HgCoOSe (space group P3m1)
functional: LDA+U
remark: not the ground state
total magnetic moment per atom: 0.69 μB/atom

MnCo3 (space group C2/m)
functional: PBEsol
total magnetic moment per atom: 1.42 μB/atom
lab value: Co0.75Mn0.25 (alloy, Fm-3m): saturation moment per atom 0.5 μB (magnetisation)

Re4Se5Te3 (space group P3m1)
functional: LDA
total magnetic moment per atom: 0.00 μB/atom

Co2AgPd (space group P2/m), +1% [001] uniaxial strain, lateral dimensions fixed
functional: PBEsol
total magnetic moment per atom: 0.94 μB/atom

MnCoPd3Cu3 (space group P-4m2)
functional: LDA
total magnetic moment per atom: 0.80 μB/atom

Mn4Sb2Sn2O13 (space group P1)
functional: r2SCAN
total magnetic moment per atom: 0.00 μB/atom

CrAsS4, two-dimensional (2D) nanosheet
functional: SCAN
remark: not the ground state
total magnetic moment per atom: 0.50 μB/atom

AgFeF4 (space group Cmmm)
functional: PBE+rVV10L+U
total magnetic moment per atom: 0.00 μB/atom

InVCSn (space group P3m1), pressure: 1.5 GPa
functional: PBE
total magnetic moment per atom: 0.11 μB/atom

Mn3GaN (manganese gallium nitride) (space group Pm-3m)
functional: r2SCAN
total magnetic moment per atom: 2.13 μB/atom

PdCo (space group R-3m)
functional: LDA
remark: not the ground state
total magnetic moment per atom: 0.00 μB/atom
lab value: PdCo (Fm-3m): saturation moment per atom 1.16 μB (extrapolated to 0 K and infinite field, magnetic induction)

CuZn2O3 (space group Imm2)
functional: PW91
total magnetic moment per atom: 0.00 μB/atom